Computed values

* monoclinic La2Ti2O7: HSE06 calculated Eg 4.6 eV; vs measured: optical gap = 4.0 eV
* Li2Ti6O13 (space group C2/m): TASK calculated Eg 3.8 eV; vs measured: band gap = 3.52 eV (powder)
* MgZn2S3 (space group Cmc2_1): HSEsol calculated Eg 3.8 eV
* MgGeP2 (space group I-42d): HSEsol calculated Eg 1.9 eV; vs measured: MgGeP2 (sphalerite, F-43m): band gap = 2.0 eV
* La2SbN (space group P4/nmm): HSE06 (remark: without spin-orbit coupling) calculated Eg 0.1 eV
* Dy4S3 (space group R-3m): r²SCAN+rVV10 (remark: 4f levels left out) calculated Eg 0.0 eV
* Sr3InP3 (space group Pnma): G0W0 with spin-orbit coupling calculated Eg 1.7 eV
* PdSn4 (space group Ccce): r²SCAN+rVV10 calculated Eg 0.0 eV
* ZnGaSnSb3 (space group I-42d): HSE06 with spin-orbit coupling calculated Eg 0.4 eV
* Sr5P8 (space group C2/m), start: r²SCAN: GW (G0W0 from r²SCAN) calculated Eg 2.1 eV
* ordered CaTe0.25S0.75 (space group Pm-3m): HSE06 calculated Eg 3.0 eV
* orthorhombic NaTaO3 (space group Pnma): G0W0 with spin-orbit coupling calculated Eg 4.5 eV; vs measured: band gap = 4.0 eV (perovskite, powder, diffuse reflectance)
* Na2Ti2O5 (space group C2/m): HSE06 calculated Eg 5.1 eV
* RbCu5Se3 (space group Pmma): HSE06 calculated Eg 0.8 eV
* orthorhombic LiGaS2: DD-r²SCANH with spin-orbit coupling calculated Eg 5.0 eV; vs measured: band gap = 4.15 eV (orthorhombic Pna21, single crystal, optical absorption)
* Al2SeS2 (space group I4_1md): HSE06 calculated Eg 3.9 eV